First-principles data

Q: What does r²SCAN give for rock-salt TaC (Fm-3m)?
A: The enthalpy of formation is -0.7 eV/atom.
When it is measured, the formation enthalpy is -144.1 kJ/mol (compiled thermochemical value).

Q: What does r²SCAN give for lutetium tantalate (#71)?
A: The enthalpy of formation is -3.5 eV/atom.

Task: estimate the GGA-PBEsol result for Hf3ZrN2 (Cc) (remark: doubtful: it includes the strain energy of another functional's geometry).
Answer: enthalpy of formation -1.4 eV/atom

Task: estimate the vdW-DF-cx result for BiSb3Se2Te4 (Cm).
Answer: enthalpy of formation -0.2 eV/atom

Task: estimate the GGA-PBE result for Ta3Nb3C2N (P3) (remark: doubtful: it includes the strain energy of another functional's geometry).
Answer: enthalpy of formation -0.7 eV/atom

Q: What does r²SCAN+rVV10 give for Sc2Sb2SeTe5 (#8) (remark: doubtful: it includes the strain energy of another functional's geometry)?
A: The enthalpy of formation is -0.8 eV/atom.

Task: estimate the r²SCAN result for TaNbN2 (#187).
Answer: enthalpy of formation -1.4 eV/atom

Q: What does GGA-PBEsol give for SrSnTi2O6 (#99)?
A: The enthalpy of formation is -2.8 eV/atom.

Q: What does r²SCAN give for In2ScAlO4 (#164)?
A: The enthalpy of formation is -2.5 eV/atom.

Q: What does GGA-PBE give for Ga4PAs2Sb (Pmm2) (remark: doubtful: it includes the strain energy of another functional's geometry)?
A: The enthalpy of formation is -0.3 eV/atom.

Q: What does r²SCAN give for SnGeSi4N8 (Pm)?
A: The enthalpy of formation is -0.8 eV/atom.

Task: estimate the GGA-PBEsol result for CrSnO4 (#65).
Answer: enthalpy of formation -1.8 eV/atom